Computed values

Calculations on the (0 1 0) facet of Co<sub>2</sub>Ge (space group Pnma, #62) (film thickness 3.8 Å) with DFT-PBEsol yield a net spin moment of 0.9 μ_B/atom.
Calculations on HgAlInSe<sub>4</sub> (space group C2, #5) with DFT-PBEsol yield a ΔH<sub>mix</sub> relative to HgIn<sub>2</sub>Se<sub>4</sub> (I-4) and HgAl<sub>2</sub>Se<sub>4</sub> (I-4) of 0.760 meV atom⁻¹.
Calculations on ordered PbTe<sub>0.5</sub>S<sub>0.5</sub> (space group P4/mmm, #123) with DFT-HSE06 (remark: doubtful: the step to a band edge, which was taken from another method's bands, may not hold here) yield a computed energy band gap of 0.0 eV.
Calculations on In2Ga5P7 (space group R3m) with PET-OMat-S (machine-learned potential) yield an elastic stiffness constant C<sub>44</sub> of 36.80 GPa.
With DFT-PBE, we obtain for the (0 1 0) facet of Ca<sub>2</sub>SnO<sub>4</sub> (space group Pbam, #55) (film thickness 9.7 Å) (remark: doubtful: it includes the strain energy of another functional's geometry) a specific surface energy of 1.3 J/m2.
Calculations on LaBiAl<sub>2</sub>O<sub>6</sub> (space group P4/mmm, #123) with TPSS yield a computed energy band gap of 3.2 eV.
Calculations on a freestanding sheet of beta-H<sub>2</sub>CdO<sub>2</sub> (3 ML) with DFT-PBEsol yield a conduction band minimum below the vacuum level of 2.5 eV.
With DFT-PBEsol, we obtain for the Ga<sub>Zn</sub> defect in LiZnP (space group F-43m, #216) (Ga doping level: 6.25%) a length of lattice vector a of 5.676 Å, a mean distance between the dopant and its 4 nearest neighbours of 2.494 Å and a change in cell volume per atom of 0.834 %.
With DFT-PBE, we obtain for the (1 1 0) facet of beta-MoGe<sub>2</sub> (space group I4/mmm, #139) (film thickness 7.1 Å) an E<sub>vac</sub> − E<sub>F</sub> of 4.3 eV.
Calculations on the (11-20) facet of ordered ZnS<sub>0.25</sub>Se<sub>0.5</sub>Te<sub>0.25</sub> (space group P3m1, #156) (film thickness 4.0 Å) with DFT-PBEsol yield a specific surface energy of 0.3 J/m2.
With DFT-PBEsol, we obtain for P substituting for Ge in Si2CGe (space group P-4m2) (1 in 8) an energy of substitution of -0.6 eV.
Calculations on KAgSb<sub>2</sub>S<sub>4</sub> (space group C2, #5) with DFT-r2SCAN yield a min. internuclear distance of 2.448 Å.
With vdW-DF-cx, we obtain for the (0001) surface of MoSnSi (space group P3212) (9.3 Å film) an E<sub>vac</sub> − E<sub>F</sub> of 4.2 eV.
With vdW-DF-C09, we obtain for the (10-11) facet of hcp Y (film thickness 10.9 Å) an E<sub>vac</sub> − E<sub>F</sub> of 2.5 eV. When Y (P63/mmc) is measured, the work function is 3.1 eV (photoelectric measurement).
With PBE+D3(BJ), we obtain for Cu<sub>2</sub>AlBSe<sub>4</sub> (space group I-4, #82) a computed energy band gap of 1.6 eV.
Calculations on TaNbC2 (space group P-6) with PET-OMat-S (machine-learned potential) (remark: doubtful: the cell's symmetry or starting geometry may have kept it from a lower structure) yield a formation energy from the elements of -0.2 eV per atom.